DFT results

When NiAs-type TiAs (P63/mmc) (+1.6% biaxial strain in the (0001) plane) is calculated with DFT (r2SCAN), the mean atomic volume is 18.0 Å3/atom. When TiW2Ta2 (No. 8) (-1.2% [001] uniaxial strain) is calculated with DFT (PBE), the mean atomic volume is 16.9 Å3/atom. We ran optB88-vdW on ordered Mg0.5Zn0.5O (No. 166) (biaxial ε_∥ = -2.4%, (0001) plane) and found that its mean atomic volume is 9.5 Å3/atom. When roquesite (CuInS2) is calculated with DFT (PBE), the mean atomic volume is 21.9 Å3/atom. Experiment gives CuInS2 (I-42d) a volume of 21.04 Å³/atom (diffraction).